Calculated properties

We ran r²SCAN on SnLa2SrO6 (R3) ((0001)-plane biaxial strain: +2%, cell clamped out of plane) and found that its calculated band gap is 3.88 eV. We ran DSH on Mg3HgZn4Se8 (P3m1) (-3% biaxial strain in the (0001) plane) and found that its calculated band gap is 1.84 eV. We ran HSE06 on keatite (SiO2) (-3% strain applied along the [110] axis) and found that its calculated band gap is 7.50 eV. In the lab, unstrained SiO2 (amorphous, fused silica) shows a band gap of 9.0 eV (298 K). When Al2Ni3PtHf2 (P3m1) is calculated with HSE06, the calculated band gap is 0.00 eV. We ran GGA-PBEsol on Ta2AlYO8 (I-4) and found that its calculated band gap is 3.36 eV. We ran GGA-PBEsol on V2Sr3O8 (C2) and found that its calculated band gap is 3.61 eV. Experimentally, V2Sr3O8 (R-3m) has a band gap of 3.45 eV (powder, 295 K, UV-visible diffuse reflectance). When CsGeN (P4/nmm) is calculated with DD-r2SCANH, the calculated band gap is 4.74 eV. When CrCu5 (Cm) is calculated with HSEsol, the calculated band gap is 0.00 eV.